Al2Hf5N3 (#166) was studied in r²SCAN, where its V/N equals 14.8 Å^3/atom.

In the lab, YB4 (P4/mbm) shows a bulk modulus of 185 GPa (powder, high-pressure X-ray diffraction). Within r²SCAN, Reuss's bound at 300 K, YB4 (#127) is found to have a bulk modulus (Reuss bound) at 300 K calculated with r²SCAN of 175.7 GPa.